Calculations on ordered Sr2AsCl0.2Br0.8 (space group R-3m) with PET-OMat-S (machine-learned potential) yield a lowest q = 0 optical phonon frequency ν_opt (minus sign if imaginary) of 14.49 cm-1. Calculations on InLi2Sb (space group P4/mmm) (+2.4% biaxial strain in the (001) plane, other dimensions held) with DFT (PBEsol) (remark: doubtful: the k-mesh, or the interpolation on it, may be too coarse) yield a nearest-neighbor distance averaged over all atoms of 2.986 Å, a shortest Sb nearest-neighbour distance of 2.974 Å and a maximum first-shell bond length around antimony of 2.974 Å. Calculations on Nb4CN3 (space group Pmm2) (+1.12% shear strain between [100] and [001]) with TPSS yield a near-Fermi-level density of states (DOS, window half-width ≈ 0.4 eV) of 0.316 states/eV per atom, an E(ε) − E(0) of 0.896 meV per atom and a τ_shear of 2.311 GPa. With DFT (r2SCAN), we obtain for Al4Ga4NP7 (space group Cm) a calculated E_gap of 0.55 eV. Calculations on ordered HfS0.25Se1.25Te0.5 (space group P3m1) with DFT (LDA) yield a near-Fermi-level density of states (DOS, window half-width ≈ 0.4 eV) of 0.191 states/eV per atom. Calculations on FeTiLa2O6 (space group P4/mmm) (at 5 GPa) with r2SCAN+rVV10 yield a magnetic moment of 0.39 μB per atom. With DFT (PBEsol), we obtain for InSc2N3 (space group Immm) (+2.4% biaxial strain in the (001) plane, other dimensions held) a lowest q = 0 optical phonon frequency ν_opt (minus sign if imaginary) of 123.9 cm-1, a ⟨ε∞⟩ of 9.801 and an orientationally averaged refractive index in the long-wavelength limit of 3.131. With DFT (PBEsol), we obtain for Nb2AlC MAX phase (space group P63/mmc) (+1.6% biaxial strain in the (11-20) plane, other dimensions held) a nearest-neighbor distance averaged over all atoms of 2.359 Å, a shortest C nearest-neighbour distance of 2.177 Å and a maximum first-shell bond length around carbon of 2.190 Å. Calculations on NiCoSi4 (space group P4/mmm) (+2% uniaxial strain along [001]) with GFN1-xTB (tight binding) yield a lowest q = 0 optical phonon frequency ν_opt (minus sign if imaginary) of 23.73 cm-1. With HSE06@PBE, we obtain for 2H-tungsten ditelluride a calculated Eg (direct) of 1.406 eV. With DFT (LDA), we obtain for MgZnSn2O6 (space group R3) a C13 of 103.5 GPa, a C33 of 236.5 GPa, a C44 of 56.62 GPa, a VRH Poisson's ratio of 0.322, a longitudinal wave velocity of the polycrystalline aggregate of 6.457 km/s and a polycrystalline transverse sound velocity of 3.312 km/s. With revTPSS, we obtain for boron arsenide (space group P6_3/mmc) a calculated E_gap of 0.00 eV. As measured, BAs (cubic (zinc blende), F-43m) has a band gap of 1.82 eV (single crystal, 300 K, UV-visible absorption). Calculations on CrTiC2 (space group R-3m) (+1.5% biaxial strain in the (11-20) plane, other dimensions held) with DFT (PBEsol) yield a nearest-neighbor distance averaged over all atoms of 2.072 Å, a shortest C nearest-neighbour distance of 2.053 Å and a maximum first-shell bond length around carbon of 2.144 Å. With MEAM (force field), we obtain for MnFe2Co9 (space group P4/mmm) a lowest q = 0 optical phonon frequency ν_opt (minus sign if imaginary) of 101.9 cm-1. With PBE+D3(BJ), we obtain for CH (space group P-3m1) (+4.5% shear strain between [11-20] and [1-100]) (remark: without LO-TO splitting) a highest optical phonon frequency at Γ of 2914 cm-1. With HSE06@PBE, we obtain for Al6Se5S (space group Cm) a calculated E_gap of 1.93 eV.